formula	space group	case	measured	theory	remark	result
Cr3Si-type AlMo₃	-	gallium on the aluminum site, sublattice concentration 1/8	-	DFT-PBEsol	-	density of states within about 0.4 eV of the Fermi energy 0.431 states/eV per atom
hcp Ag(101̄0) surface	-	d_slab = 12.4 Å	Ag (Fm-3m): mean surface energy 1.14 J/m² (crystal-vapour)	PET-MAD-S 1.6 (machine-learned potential)	-	E_surf 0.95 J/m^2
rhombohedral SnGeSeTe	R3m	-	-	PET-MAD-S 1.6 (machine-learned potential)	-	lowest q = 0 optical phonon frequency ν_opt (minus sign if imaginary) 51.83 cm⁻¹
B20 NiSi(001) surface	P2₁3	d_slab = 4.5 Å	-	vdW-DF-cx	-	density of states within about 0.2 eV of the Fermi energy 0.405 states/eV per atom
monoclinic NbTiGe₂Si₂(100) surface	C2	d_slab = 4.3 Å	-	MACE-MPA-0 (machine-learned potential)	-	E_surf 1.41 J/m^2
2H-WS₂	P6₃/mmc	two-dimensional crystal, thickness of 5 layers	WS2 (R3m): electron affinity 3.62 eV (film, 1 layer, inverse photoemission with UPS)	DFT (LDA)	-	CBM depth below vacuum 4.34 eV
SrMgSe2	P4/mmm	(110) surface, 14.8 Å film	-	DFT-r2SCAN	-	E_surf 0.22 J/m^2
orthorhombic ordered In₀.₇₅Al₀.₂₅Sb	Amm2	-	-	DFT (LDA)	doubtful: the gap is so narrow that the bands may be crossed or inverted	calculated E_gap 0.08 eV
monoclinic Si(001) surface	C2/m	H-capped slab of thickness 17.3 Å	bulk Si (Fd-3m): smallest direct gap 3.4 eV (298 K, at Γ)	HSE06@PBE	-	calculated minimum vertical band gap 1.671 eV
HfSnS2Se2	-	sheet	-	DFT-PBE	-	lattice constant a 3.724 angstrom; lattice parameter b 6.605 angstrom; average nearest-neighbour interatomic distance 2.590 angstrom; thickness t measured between outermost atomic centres 3.085 angstrom; mean bond length at the S site for 3-fold coordination 2.602 angstrom
Cd3Br2Cl4	P-1	-	-	PET-MAD-S 1.6+D3(BJ) (machine-learned potential)	-	Voigt–Reuss–Hill shear modulus 10.88 GPa; Young's modulus E in the Hill approximation 27.96 GPa; largest normal-mode wavenumber at the simulation cell's Brillouin-zone center 222.3 cm⁻¹; mixing enthalpy with respect to R3̄m CdCl₂ and R3̄m CdBr₂ 2.794 meV/atom; Poisson's ratio νH in the Hill approximation 0.285
Mg5ZnO6	C2/m	(100) surface, 19.0 Å film	-	DFT-PBEsol	-	IP 4.97 eV
Al3Ga5Te2Se2S4	-	sheet	-	DFT-PBEsol	doubtful	CBM depth below vacuum 3.94 eV
wurtzite GaN	P63mc	(10-10) surface, 5.5 Å film	electron affinity 4.06 eV ((10-10) face, scanning tunnelling spectroscopy in vacuum)	DFT (LDA)	-	CBM depth below vacuum 4.10 eV
AlB2-type TaB₂(112̄0) surface	-	d_slab = 6.2 Å	-	rSCAN	-	density of states within about 0.2 eV of the Fermi energy 0.195 states/eV per atom
rhombohedral NbHfCN(112̄0) surface	R3m	d_slab = 6.4 Å	-	DFT-PBEsol	doubtful	density of states within about 0.2 eV of the Fermi energy 0.453 states/eV per atom
tetragonal Ta₂MgO₆(001) surface	P4₂/mnm	d_slab = 9.2 Å	-	PBE0@PBE	-	IP 9.24 eV
monoclinic Ge₂Si(100) surface	C2/m	H-capped slab of thickness 11.9 Å	-	DFT (LDA)	-	CBM depth below vacuum 3.36 eV
Mg3O2Se	P-3m1	N substituting for O, 1 in 8	-	DFT-PBEsol	doubtful: it includes the strain energy of another functional's geometry	substitution energy E_sub 2.22 eV
marcasite-type RuAs₂(100) surface	Pnnm	d_slab = 11.0 Å	-	DFT-PBE	-	work function Φ 4.78 eV
orthorhombic Ni₂Pt₂Co(010) surface	Imm2	d_slab = 7.2 Å	-	PW91	-	density of states within about 0.2 eV of the Fermi energy 1.424 states/eV per atom; DOS spin polarization near EF -59.91 %; largest on-site spin moment 1.930 μ_B
cubic CsMnF3	Pm-3m	Al substituting for Mn, 1 in 6	-	DFT-PBEsol	doubtful: the moment doesn't fit the electron count, so bands are partly filled on this k-mesh	cell spin magnetic moment 4.414 μ_B; largest on-site spin moment 4.065 μ_B
YNbO4	Imm2	(010) surface, 6.6 Å film	-	HSE06@PBE	-	CBM depth below vacuum 2.33 eV
monoclinic SnSi₅C₆	C2	neutral carbon self-interstitial, 36 atoms/cell	-	DFT-r2SCAN	-	maximum host-atom displacement 0.652 angstrom
Fe6Al2C	P4/mmm	Co substituting for Fe (14-fold site), 1 in 24	-	DFT-PBEsol	-	lattice constant a 3.749 angstrom; cell length c 6.871 angstrom; average distance from the dopant site to its 2 nearest neighbors 1.875 angstrom; relative change in volume per atom -0.140 %
rhombohedral PtTe	R3̄m	two-dimensional crystal, 1-layer-thick film	-	r2SCAN+rVV10	-	work function Φ 4.77 eV
rhombohedral C₄Si(101̄1) surface	R3̄m	d_slab = 9.5 Å	-	DFT-r2SCAN	doubtful: it includes the strain energy of another functional's geometry	E_surf 2.47 J/m^2
rhombohedral ordered Hg₀.₈Zn₀.₂Se(112̄0) surface	R3m	d_slab = 6.4 Å	-	PET-OMat-S (machine-learned potential)	-	E_surf 0.16 J/m^2
zinc-blende SnC	F4̄3m	-	-	DFT-r2SCAN	-	atomic volume 16.1 Å3/atom
hexagonal ScBC	P6₃/mmc	-	-	DFT (LDA)	-	density of states within about 0.2 eV of the Fermi energy 0.124 states/eV per atom
tetragonal BeTeO₄	I4̄	gold on the beryllium site, sublattice concentration 1/5	-	DFT-HSE06	doubtful	calculated width of the largest electronic gap close to EF 1.929 eV
defect chalcopyrite Ga₂CdSe₄	-	aluminum on the cadmium site, sublattice concentration 1/5	undoped Ga2CdSe4 (I-4): band gap 2.43 eV (single crystal, photoelectric measurements)	vdW-DF2	-	calculated width of the largest electronic gap close to EF 1.196 eV; calculated highest occupied to lowest unoccupied eigenvalue gap 0.000 eV